Simulation summary

When wurtzite ZnS [P63mc] (+0.75% uniaxial strain along [0001]) is calculated with LDA+U, the calculated lowest direct band-gap energy E_dir is 2.362 eV. In experiments on unstrained ZnS (2H, P63mc), the band gap is 3.91 eV (2 K, gap at Gamma).
We ran PBE on Nb₂TaC₃ [P6̄m2] and found that its ρ is 9.588 g/cc, its average distance from each atom to its closest neighbor is 2.273 Å, its lattice parameter along the a axis is 3.054 Å, its unit-cell parameter c is 8.635 Å and its mean distance d_avg of the 6 nearest atoms from the C site is 2.276 Å.
We ran PET-OMat-S (machine-learned potential) on MnGeO₄ [Cmmm] (ε_biax = -1% in the (001) plane) and found that its strain energy Es is 2.272 meV/atom and its average of the two in-plane principal stresses (tension taken as positive) is -3.809 GPa.
When a two-dimensional structure of SnZrS₄ is calculated with r²SCAN, the calculated band gap is 0.6 eV.
When Ni₁₂PtFeMn₂ [Pmmm] is calculated with MACE-MPA-0 (machine-learned potential), the bulk modulus K is 194 GPa.
When Ga2AlAs3 [P3m1] (-2.4% biaxial strain in the (10-10) plane, other dimensions held) is calculated with PBE, the strain energy Es is 14.57 meV/atom and the average of the two in-plane principal stresses (tension taken as positive) is -4.261 GPa.
When AlBNSb [Cm] is calculated with LAK, the near-Fermi-level density of states (DOS, window half-width ≈ 0.2 eV) is 0.189 states/eV per atom.
When alpha-germanium nitride is calculated with PET-OMat-S+D3(BJ) (machine-learned potential), the formation energy is -0.2 eV per atom. In the lab, Ge3N4 (phase not stated) shows a formation enthalpy of -65.27 kJ/mol (298 K).
We ran SevenNet-l3i5 (machine-learned potential) on InTi₃ [P6₃/mmc] (lattice fixed to that of Ti₃Al) and found that its lowest optical-branch frequency at the BZ center (negative for an imaginary mode) is 81.29 cm-1.
When ScGe₂SbS₅ [P3m1] is calculated with PET-OMat-S (machine-learned potential) (remark: doubtful: it includes the strain energy of another functional's geometry), the formation energy is -0.7 eV per atom.
We ran r²SCAN on antiperovskite InLa₃C (remark: doubtful: it includes the strain energy of another functional's geometry) and found that its formation energy is -0.5 eV per atom.
We ran PBEsol on w-BN [P63mc] (+1% biaxial strain in the (11-20) plane) and found that its calculated band gap is 4.9 eV. In experiments on unstrained BN (hexagonal, P63/mmc), the band gap is 5.97 eV (single crystal).
When Al₂BiLaO₆ [I4̄2m] is calculated with SCAN (remark: doubtful: it includes the strain energy of another functional's geometry), the formation energy is -3.0 eV per atom.
We ran PBEsol on Al₄Cu [Ccce] and found that its near-Fermi-level density of states (DOS, window half-width ≈ 0.2 eV) is 0.332 states/eV per atom.
When PdCo2 [P63/mmc] is calculated with PBE, the formation energy is 0.2 eV per atom.
When NbCrHfN₃ [I4mm] is calculated with PET-OMat-S (machine-learned potential), the cell volume per atom is 11 Å³/atom.
When WMo2N3 [P63/mmc] (at 7.5 GPa) is calculated with PBEsol, the cell volume per atom is 10 Å³/atom.
When TaNb4P5 [C2/m] is calculated with revPBE, the near-Fermi-level density of states (DOS, window half-width ≈ 0.2 eV) is 0.596 states/eV per atom.
We ran PBE on TiZrSiGe [Pmm2] and found that its formation energy is -0.5 eV per atom.
When PdPtFeCr [Pmm2] is calculated with vdW-DF-cx, the near-Fermi-level density of states (DOS, window half-width ≈ 0.4 eV) is 0.940 states/eV per atom and the maximum site-projected spin moment is 2.874 μB.
When CuPt-ordered InP₀.₅As₀.₅ [R3m] (uniaxial [0001] strain of +1%) is calculated with GFN1-xTB (tight binding), the lowest optical-branch frequency at the BZ center (negative for an imaginary mode) is 30.45 cm-1.
We ran B3LYP on CuAu-type In₀.₅Ga₀.₅P and found that its calculated lowest direct band-gap energy E_dir is 1.875 eV. In the lab, In0.5Ga0.5P (alloy, F-43m) shows a band gap of 1.9 eV (298 K, direct, random alloy (disordered Ga/In)).
We ran LDA on ordered W₀.₅Mo₀.₅Se₂ [P3̄m1] and found that its calculated lowest direct band-gap energy E_dir is 1.356 eV. In the lab, W0.5Mo0.5Se2 (alloy, P63/mmc) shows a smallest direct gap of 1.6 eV (80 K, reflectance).
When ordered Ge₀.₂₅Si₀.₇₅O₂ [Immm] is calculated with PBEsol, the lattice parameter along the a axis is 5.472 Å, the unit-cell parameter b is 5.990 Å, the unit-cell parameter c is 6.038 Å, the ρ is 4.780 g/cc, the average distance from each atom to its closest neighbor is 1.781 Å and the shortest center-to-vertex distance in the Ge coordination polyhedron is 1.859 Å.